Benchmark for EuZnB5O10 (P21/c)

Volume: calculated: r2SCAN meta-GGA 9.09 Å³/atom | lab: 9.04 Å³/atom (293 K, diffraction)